Calculated properties

Within PBEsol, tetragonal AlBGaInP4 (No. 82) is found to have a highest zone-centre vibration of the computed cell of 623.0 cm⁻¹ and an energy of mixing from Ga2AlBP4 and In2AlBP4 in the I-42m structure of 4.354 meV/atom. In the lab, In2Pt (Fm-3m) shows a volume of 21.48 Å³/atom (diffraction). Within PBEsol, fluorite-type In2Pt is found to have a volume of 21.5 Å³ per atom. Within r²SCAN+D3(BJ)-ATM, cubic AgBa4 (No. 221) is found to have a density of states within about 0.2 eV of the Fermi level of 0.957 states/eV per atom. Within HSE06, rhombohedral CdO5Zn4 (No. 160) (+2% biaxial strain in the (0001) plane) is found to have a calculated band gap of 1.78 eV. Zn2CdHgS3Se (Pm) was studied in HSE06, where its highest zone-centre vibration of the computed cell equals 308.9 cm⁻¹ and its energy of mixing from Cd3HgS3Se and Zn3HgS3Se in the Pm structure equals -4.402 meV/atom. Within PBEsol+SOC, Heusler Pd2ScSn (No. 225) is found to have a density of states within about 0.2 eV of the Fermi level of 0.487 states/eV per atom and a mean Fermi velocity of 4.883 10⁵ m/s. Within GFN1-xTB (tight binding), B4P3N (Imm2) (remark: without LO-TO splitting) is found to have a highest zone-center phonon frequency of 1084 cm⁻¹. orthorhombic Al3Ni5 (No. 65) (+1% biaxial strain in the (100) plane) was studied in r2SCAN (remark: without LO-TO splitting), where its highest zone-center phonon frequency equals 406 cm⁻¹.